ordered InAl0.5Ga0.5O3 in Cm, monoclinic / SevenNet-0 (machine-learned potential) / highest phonon frequency at q = 0 for the cell used in the calculation 689.1 1/cm / energy relative to the composition-weighted average of InGaO3 and InAlO3 in their Cm forms -4.752 meV atom⁻¹
ordered Sb2S0.5SeTe1.5, neutral tellurium antisite on the selenium site (Te_Se) (6-fold site) in a sheet, 20 atoms per supercell / HSE06@PBE (remark: doubtful) / ionization potential 4.89 eV
Zr2Ga in I4/mcm, tetragonal, (101) facet, 8.4 Å thin film / GGA-PBEsol / DOS near EF (about ±0.2 eV) 1.045 states/eV per atom
CrB-type CaSi in Cmcm, orthorhombic / GGA-PBE / formation enthalpy -0.55 eV per atom [expt.: formation enthalpy -99.21 kJ/mol (powder, 298 K, Knudsen effusion mass spectrometry and microbalance)]
GeHfO4 in F-43m, Ga substituting for Hf, 1 in 4 / GGA-PBEsol (remark: doubtful) / substitution energy E_sub 7.24 eV
zinc-blende BP in F-43m / optB88-vdW / polycrystalline longitudinal sound velocity 11.34 km/s / aggregate shear-wave velocity VS 7.474 km/s / Debye characteristic temperature from elastic data 1069 K [expt.: Debye temperature 985 K]
CrSiTe3 in R-3, rhombohedral, two-dimensional crystal, layer count 2 / rVV10 / mean nearest-neighbor separation 2.558 angstrom / thickness between the outermost atoms 10.43 angstrom / mean interlayer d-spacing 6.942 angstrom
ordered GeTe0.75S0.25 in Pm-3m, cubic / GGA-PBEsol / V/N 24.1 Å3/atom
PtCdPb in F-43m, cubic / GGA-PBEsol / V/N 23.0 Å3/atom
ZrSnSe4 in P2/m, monoclinic, two-dimensional crystal, number of layers: 1 / PBE+D3(BJ) / mean nearest-neighbor separation 2.703 angstrom / thickness between the outermost atoms 3.230 angstrom / unit-cell parameter a 3.728 angstrom / length of lattice vector b 6.716 angstrom
quartz (SiO2) in P3221, trigonal, (0001) facet, 7.4 Å thin film / HSE06@PBE / computed Eg 5.41 eV [expt.: bulk SiO2 (quartz, P3121): band gap 9.0 eV (approximate)]
PtNiZn2 in Pmmm, orthorhombic, (110) facet, 8.6 Å thin film / vdW-DF-cx / work function φ 4.56 eV
A-type Sc2O3, (0001) facet, 5.6 Å thin film / r²SCAN / mean nearest-neighbor separation 2.124 angstrom / extent of the slab's atomic coordinates along the surface normal 4.098 angstrom / shortest interatomic distance 2.056 angstrom
TiSnSe4 in P2/m / rVV10 / V/N 25.2 Å3/atom
ordered Mg0.4Cd0.4Hg0.2Te0.2Se0.8 in C2, monoclinic, (100) facet, 14.5 Å thin film / GGA-PBEsol (remark: doubtful: the cells may differ in a second way, such as a distortion that only some of them made, so their differences needn't come from the stated change) / γ_surf 0.65 J m⁻²
HfZr2TiN2 in Amm2, (010) surface, 3.8 Å film / optB88-vdW (remark: doubtful: it includes the strain energy of another functional's geometry) / γ_surf 2.45 J m⁻²